{"compound": "SnGeO4", "space_group": "Cmmm", "method": "PBE0@PBE", "calculated smallest direct gap [eV]": 3.072}
{"compound": "TiSiO4 (titanium orthosilicate)", "space_group": "No. 216", "method": "PBEsol", "remark": "doubtful", "hole mass (harmonic mean over directions) [m_e]": 1.631}
{"compound": "rock-salt calcium selenide", "method": "HSE06@PBE", "calculated band gap [eV]": 3.09, "observed": "band gap 3.85 eV"}
{"compound": "Co1 Ge1 Ir2 Si4", "space_group": "No. 6", "system": "at 12 GPa", "method": "PBE", "density of states within about 0.2 eV of the Fermi level [states/eV per atom]": 0.376}
{"compound": "Ba2 La1 O6 Ru1", "space_group": "No. 2", "method": "PBEsol", "longest distance from Ru to its first shell of neighbours [Å]": 1.954}
{"compound": "Al2 N1 P1", "space_group": "No. 156", "system": "-1.2% biaxial strain in the (10-10) plane", "method": "PET-MAD-S 1.6 (machine-learned potential)", "volume [Å³ per atom]": 14.7}
{"compound": "Ge1 N8 Si5", "space_group": "No. 9", "system": "+2.25% shear strain between [001] and [010]", "method": "HSE06@PBE", "calculated smallest direct gap [eV]": 5.703}
{"compound": "Ge1 N4 Si2", "space_group": "No. 11", "system": "-2% uniaxial strain along [100]", "method": "LDA", "calculated band gap [eV]": 3.74}
{"compound": "Ge1 Ni4 Si3", "space_group": "No. 6", "method": "GFN1-xTB (tight binding)", "remark": "doubtful: it relaxed to a cell whose proportions differ from the given one's by over 8%", "lowest optical phonon at the zone centre (negative if imaginary) [cm⁻¹]": 77.19}
{"compound": "Si2 Ta1 V1", "space_group": "No. 47", "system": "at 20 GPa", "method": "LDA", "density of states within about 0.2 eV of the Fermi level [states/eV per atom]": 0.599}
{"compound": "N4 Nb1 Ti2 V1", "space_group": "No. 12", "system": "+1.6% biaxial strain in the (100) plane", "method": "r2SCAN", "density of states within about 0.2 eV of the Fermi level [states/eV per atom]": 0.449, "energy relative to the unstrained cell [meV/atom]": 7.281, "mean in-plane stress, positive in tension [GPa]": 7.739}
{"compound": "Ca1 O6 Sr1 Ti2", "space_group": "No. 123", "method": "MACE-MPA-0 (machine-learned potential)", "formation energy [eV per atom]": -3.26}
{"compound": "Sr2AlNbO6", "space_group": "P4/mmm", "system": "+1.5% uniaxial strain along [100], other dimensions held", "method": "mBJ", "hole mass (harmonic mean over directions) [m_e]": 1.450}
{"compound": "Nb1 Re1 Se8 Ta2", "space_group": "No. 156", "method": "optB88-vdW", "density of states within about 0.4 eV of the Fermi level [states/eV per atom]": 0.685}
{"compound": "Al2 Cu1 Pt1 Ru2", "space_group": "No. 115", "method": "SCAN", "calculated band gap [eV]": 0.00}
{"compound": "Al3 As2 Sb1", "space_group": "No. 44", "system": "-1% biaxial strain in the (001) plane", "method": "r2SCAN+D3(BJ)", "energy relative to the unstrained cell [meV/atom]": 1.821, "mean in-plane stress, positive in tension [GPa]": -1.148}
{"compound": "La2ScTl9", "space_group": "P-3m1", "method": "PBEsol", "calculated band gap [eV]": 0.00}
{"compound": "Si4 Ta1 Ti3", "space_group": "No. 47", "method": "PET-OMAD-S (machine-learned potential)", "bulk modulus [GPa]": 141}
{"compound": "HT-clinoenstatite magnesium metasilicate", "system": "+2% uniaxial strain along [010]", "method": "PBEsol", "mean electron effective mass [electron masses]": 0.43}
{"compound": "WC-type hafnium monosulfide", "method": "PET-MAD-S 1.6 (machine-learned potential)", "elastic constant C44 [GPa]": 140.0, "Poisson's ratio (Hill average)": 0.211, "longitudinal speed of sound in a polycrystal [km/s]": 5.304, "transverse speed of sound in a polycrystal [km/s]": 3.210, "elastic Debye temperature [K]": 410.3}
{"compound": "GaN (gallium(III) nitride)", "space_group": "No. 194", "system": "at 10 GPa", "method": "GW (G0W0@PBE)", "calculated smallest direct gap [eV]": 2.914, "observed": "GaN (hexagonal, P63mc) at ambient pressure: band gap 3.45 eV"}
{"compound": "Mn2 O14 Tl3 V3", "space_group": "No. 157", "method": "PBE+U", "largest spin moment on one atom [μB]": 1.900}
{"compound": "Ag1 As1 Se2", "space_group": "No. 166", "method": "r2SCAN+D3(BJ)", "volume [Å³ per atom]": 21.0, "observed": "volume 22.54 Å³/atom (diffraction)"}
{"compound": "Sr2RhO4 (distrontium rhodate)", "space_group": "No. 139", "method": "PBEsol", "net magnetic moment [μB per atom]": 0.13}
{"compound": "Ga4 Ni3 Pt1", "space_group": "No. 146", "system": "+1% biaxial strain in the (0001) plane", "method": "PBE", "strain normal to the (0001) plane [%]": -0.997}
{"compound": "Mo1 N2 V1", "space_group": "No. 164", "method": "r2SCAN", "lowest optical phonon at the zone centre (negative if imaginary) [cm⁻¹]": 221.8}
{"compound": "Hf2 Mo3 N6 W1", "space_group": "No. 156", "system": "-0.8% uniaxial strain along [0001]", "method": "PET-OMAD-S (machine-learned potential)", "energy relative to the unstrained cell [meV/atom]": 0.980, "uniaxial stress, positive in tension [GPa]": -3.900}
{"compound": "CsBrF6 (caesium hexafluorobromate)", "space_group": "No. 148", "system": "-2.25% uniaxial strain along [0001], other dimensions held", "method": "PBEsol", "static dielectric constant": 6.4}
{"compound": "Mo1 N4 Ti2 Zr1", "space_group": "No. 160", "system": "+3.6% biaxial strain in the (10-10) plane", "method": "LDA", "density of states within about 0.2 eV of the Fermi level [states/eV per atom]": 0.469}
{"compound": "wurtzite SiGe", "method": "MACE-MPA-0 (machine-learned potential)", "remark": "without LO-TO splitting", "highest zone-center phonon frequency [cm⁻¹]": 319, "observed": "Si0.5Ge0.5 (diamond-type random alloy, Fd-3m): highest zone-centre phonon 490 cm⁻¹ (film, 300 K, Raman scattering)"}
{"compound": "GaBP2", "space_group": "P-4m2", "system": "on the lattice of InBP2", "method": "r2SCAN", "lowest optical phonon at the zone centre (negative if imaginary) [cm⁻¹]": 183.3}
{"compound": "AgIn", "space_group": "P4mm", "system": "started as P4mm", "method": "PBE+D3", "remark": "doubtful: it includes the strain energy of another functional's geometry", "formation energy [eV per atom]": 0.00}